Computed values

Crystal, Symmetry, Case, Functional, Calculated maximum bandgap in the neighbourhood of the Fermi energy [eV], Calculated HOMO-LUMO energy gap ΔE_HL [eV], measured
MgO2Zn, "Cm, No. 8", under -1.5% of biaxial strain in the (10-10) plane ({211} on the underlying cubic axes), PBE, 1.643, 1.643, "MgO2Zn (alloy, P63mc): band gap 4.5 eV (film)"